{"compound": "Ti3S2Se4", "space_group": "P3m1", "system": "-1% biaxial strain in the (0001) plane", "method": "r²SCAN+D3(BJ)", "volume per atom [A^3/atom]": 20.6}
{"compound": "Ge8SiC", "space_group": "Imm2", "system": "(001) plane strained biaxially by -3.6%", "method": "DFT-PBEsol", "volume per atom [A^3/atom]": 19.2}
{"compound": "SnSiGe2", "space_group": "R3m", "system": "(0001) plane strained biaxially by +3%", "method": "DFT-PBEsol", "volume per atom [A^3/atom]": 25.9}
{"compound": "Mo-Ru-Cu compound Mo2RuCu", "space_group": "Cmmm", "method": "GAM", "volume per atom [A^3/atom]": 14.4}
{"compound": "KRhF6 (potassium rhodium fluoride)", "space_group": "R-3", "system": "at p = 15 GPa", "method": "hybrid DFT (HSE06)", "volume per atom [A^3/atom]": 11.1}
{"compound": "CsIrS2 (cesium iridium sulfide)", "space_group": "P-3m1", "method": "DFT-PBEsol", "volume per atom [A^3/atom]": 22.1}
{"compound": "In4SbAs5", "space_group": "Imm2", "method": "DFT-PBEsol", "volume per atom [A^3/atom]": 29.4}
{"compound": "Hg2Zn4S3Se3", "space_group": "P3m1", "system": "-2% uniaxial strain along [0001]", "method": "PET-OMAD-S (machine-learned potential)", "volume per atom [A^3/atom]": 22.5}
{"compound": "Zn2HgS2Te", "space_group": "P3m1", "method": "Stillinger-Weber (force field)", "volume per atom [A^3/atom]": 24.1}
{"compound": "Ta-Pt compound Ta7Pt", "space_group": "I4/mmm", "system": "-0.5% [100] uniaxial strain", "method": "DFT (r2SCAN)", "volume per atom [A^3/atom]": 17.5}
{"compound": "Na2LiAg3C6 (sodium lithium silver carbide)", "space_group": "R32", "system": "+2.25% [11-20] uniaxial strain", "method": "DFT-PBEsol", "volume per atom [A^3/atom]": 19.7}
{"compound": "Cu3N", "space_group": "Pm-3m", "expt.": "volume 13.87 Å³/atom (diffraction)", "method": "PBEsol+U", "volume per atom [A^3/atom]": 13.2}
{"compound": "Zr-Ni-Al compound ZrNi2Al", "space_group": "P63/mmc", "method": "DFT-PBEsol", "volume per atom [A^3/atom]": 14.3}
{"compound": "Mg3Zn2CdCl6 (magnesium zinc cadmium chloride)", "space_group": "C2/m", "method": "hybrid DFT (HSE06)", "volume per atom [A^3/atom]": 29.8}
{"compound": "orthorhombic tridymite (SiO2)", "space_group": "C2221", "system": "+0.8% uniaxial strain along [100]", "expt.": "unstrained SiO2 (C2221): volume 15.08 Å³/atom (diffraction)", "method": "DFT-PBEsol", "volume per atom [A^3/atom]": 15.5}
{"compound": "orthorhombic TaLaO4", "expt.": "volume 13.72 Å³/atom (diffraction)", "method": "PET-MAD-S 1.6 (machine-learned potential)", "volume per atom [A^3/atom]": 13.6}
{"compound": "SnPb3SeTe3", "space_group": "P4/mmm", "system": "(001) plane strained biaxially by +2%", "method": "DFT-PBEsol", "volume per atom [A^3/atom]": 32.9}
{"compound": "SnTe", "space_group": "R-3m", "system": "-0.75% biaxial strain in the (0001) plane", "expt.": "unstrained SnTe (Fm-3m): volume 31.11 Å³/atom (diffraction)", "method": "optB88-vdW", "volume per atom [A^3/atom]": 36.1}
{"compound": "MgSe", "space_group": "P21/m", "system": "at 1.5 GPa", "method": "PET-MAD-S 1.6 (machine-learned potential)", "volume per atom [A^3/atom]": 23.1}
{"compound": "Rh-Cu-Ag compound RhCu2Ag2", "space_group": "C2/m", "method": "OFR2", "volume per atom [A^3/atom]": 14.0}
{"compound": "BiKSeTe", "space_group": "R3m", "method": "DFT (r2SCAN)", "volume per atom [A^3/atom]": 33.8}
{"compound": "LaCoNiP2 (lanthanum cobalt nickel phosphide)", "space_group": "I-4m2", "system": "(001) plane strained biaxially by +2%", "method": "DFT-PBEsol", "volume per atom [A^3/atom]": 15.4}
{"compound": "Nb-Mo compound Nb2Mo3", "space_group": "R-3m", "method": "MS1", "volume per atom [A^3/atom]": 16.4}
{"compound": "LiSrP", "space_group": "P-6m2", "system": "-2.4% biaxial strain in the (11-20) plane", "method": "hybrid DFT (HSE06)", "volume per atom [A^3/atom]": 21.5}